Computed values

scandium orthoaluminate (space group No. 161), (0001) biaxial strain, ε = +0.8% by rigid-ion Morse (force field) => ΔE vs. the undeformed cell 1.897 meV atom⁻¹, mean in-plane stress σ∥ (positive = tensile) 3.760 GPa
LiSbSe2 (space group I41/amd) by PBE => V/N 23.4 A^3/atom
GeSb2S4, 2D sheet, isotropic in-plane strain of +1% by r2SCAN (remark: doubtful) => VBM depth below vacuum 5.14 eV
HfTi2Ta3N6 (space group No. 25), uniaxially strained by +0.75% along [001] by PBE => density of states within about 0.4 eV of the Fermi energy 0.421 states/eV per atom, ΔE vs. the undeformed cell 0.670 meV atom⁻¹, axial stress under uniaxial loading (tensile positive) 2.430 GPa
La2ScAlO6 (space group No. 187) by SevenNet-0 (machine-learned potential) => heat of formation -3.33 eV/atom
InAlO3 (space group No. 194), 6 GPa by PBEsol+D3(BJ) => computed band-gap energy 2.46 eV
Rb2Mg8YLuSb8 (space group No. 12), (001) biaxial strain, ε = -1% by revPBE (remark: doubtful: the gap is so narrow that the bands may be inverted) => harmonic average of the effective mass of holes over crystal directions 0.192 m0
Li2Hf2O5 (space group P4/mmm) by revTPSS => computed direct gap Eg,dir 2.635 eV
HfNb5N6 (space group No. 12) by MACE-MPA-0 (machine-learned potential) => Hill-averaged shear modulus GH 96.15 GPa, Hill Young's modulus EH 259.6 GPa, Poisson's ratio νH in the Hill approximation 0.350, longitudinal wave velocity of the polycrystalline aggregate 6.810 km/s, polycrystalline transverse sound velocity 3.274 km/s, elastic Debye temperature θD 489.6 K
Mg4Zn3O7 (space group No. 8), uniaxially strained by +1.5% along [001] by SevenNet-l3i5 (machine-learned potential) => ΔE vs. the undeformed cell 1.678 meV atom⁻¹, axial stress under uniaxial loading (tensile positive) 3.673 GPa
Co3NiSi4 (space group No. 146), (0001) biaxial strain, ε = -1.5% by PET-OMat-S (machine-learned potential) => V/N 10.8 A^3/atom
ZrNiCu (space group No. 189), uniaxially strained by -1.5% along [1-100] by LDA => computed band-gap energy 0.00 eV
Sn2HfGeSi2N8 (space group No. 8), uniaxially strained by -0.8% along [001] by PBEsol => ΔE vs. the undeformed cell 0.777 meV atom⁻¹, axial stress under uniaxial loading (tensile positive) -2.770 GPa
gamma-lithium orthophosphate, (001) biaxial strain, ε = -3% by r2SCAN => computed direct gap Eg,dir 6.821 eV [measured: unstrained Li3PO4 (Pnma): optical gap = 8.37 eV (single crystal, 78 K, optical absorption edge at K = 100 cm-1)]
PbSrF4 (space group R-3m) by optB88-vdW => heat of formation -3.58 eV/atom
HfMoN2 (space group P-6m2), -1.5% biaxial strain in the (0001) plane by PET-OMAD-S (machine-learned potential) => ΔE vs. the undeformed cell 9.602 meV atom⁻¹, mean in-plane stress σ∥ (positive = tensile) -8.613 GPa
C14 Laves phase Fe2Nb (space group P63/mmc) by PBEsol (remark: doubtful) => heat of formation -0.21 eV/atom [measured: formation enthalpy = -40.8 kJ/mol (C14 Laves (MgZn2 type), drop solution calorimetry)]
Ta3WC4 (space group No. 47) by PBEsol => V/N 10.7 A^3/atom
ordered W0.25Mo0.75S0.25Te1.75 (space group No. 6), [010], [001] shear strain component = +2.25% by LDA => computed band-gap energy 0.00 eV
ordered ScGa0.5Al0.5O3 (space group No. 187), (10-10) biaxial strain, ε = -0.75% by PBEsol => c-axis lattice parameter 11.53 Å, density 4.432 g/cm³, average nearest-neighbor distance ⟨dNN⟩ 1.931 Å, smallest first-neighbour distance of aluminum 1.845 Å, maximum first-shell bond length around aluminum 1.885 Å, strain perpendicular to the (10-10) plane 0.715 %
Ga5PAs4 (space group I-4) by PBE => conduction-band effective mass 0.06 m0
zinc-blende Si0.5Ge0.5 by PET-MAD-S 1.6 (machine-learned potential) => energy difference ΔE with respect to the C2/m phase 7.01 meV atom⁻¹
BaFe2OS2 (space group No. 59) by SCAN => density of states within about 0.4 eV of the Fermi energy 0.327 states/eV per atom, spin polarisation near the Fermi level -97.40 %, maximum atom-resolved spin moment 3.475 μB [measured: ordered moment = 3.17 μB (for Fe, 1.8 K, neutron powder diffraction)]
ordered Hf0.5Ti0.5N (space group No. 59) by PBE => density of states within about 0.2 eV of the Fermi energy 0.371 states/eV per atom
TaPbGe2 (space group No. 115) by PET-OMAD-S (machine-learned potential) (remark: without LO-TO splitting) => maximum zone-center phonon frequency (no LO-TO splitting) 264 1/cm
elpasolite Cs2LiYCl6 (space group Fm-3m), +1% uniaxial strain along [110] by HSE06 => computed band-gap energy 6.37 eV [measured: unstrained Cs2LiYCl6 (Fm-3m): band gap = 7.5 eV (estimate from optical spectroscopy)]
ordered Cd0.5Hg0.5S (space group No. 115), at the lattice parameters of CdHgSe2 by r2SCANh => computed direct gap Eg,dir 0.966 eV
BaAl2ZrO6 (space group R32) by r2SCANh => computed band-gap energy 4.34 eV
Ca3Zn6As3BiP2 (space group No. 157), uniaxially strained by -1.6% along [11-20] by PBE => average transverse strain 0.388 %
Ga3PAs2 (space group No. 156) by PET-OMat-S (machine-learned potential) => V/N 22.8 A^3/atom
Pr7Co2Ga3 (space group No. 8) by PBE => V/N 26.0 A^3/atom
ordered W0.5Mo0.5S1.25Te0.75 (space group No. 8) by PBE+D3(BJ) (remark: doubtful) => conduction-band effective mass 0.63 m0